Computed values

[GGA-PBEsol] NaCl-type yttrium monoantimonide: ΔEf = -1.21 eV/atom; vs experiment: formation enthalpy -249.3 kJ/mol (powder, high-temperature direct synthesis calorimetry)
[vdW-DF-cx] Hf5Te4 [I4/m]: ΔEf = -0.68 eV/atom
[HSE06+D3] SnPO3F [P21/c]: ΔEf = -2.17 eV/atom
[r²SCAN] cubic Sc4Pt7Ge6 [Im-3m, No. 229]: ΔEf = -0.94 eV/atom
[r²SCAN] orthorhombic MnRhGe [Ima2, No. 46]: ΔEf = -0.53 eV/atom
[r²SCAN] rhombohedral yttrium sesquioxide [R-3c, No. 167]: ΔEf = -3.82 eV/atom; vs experiment: Y2O3 (C): formation enthalpy -1905.3 kJ/mol (298 K)
[r²SCAN] orthorhombic Er2FeCo2 [Immm, No. 71]: ΔEf = -0.16 eV/atom
[r²SCAN] Na4Fe3AlO8 [P1]: ΔEf = -2.03 eV/atom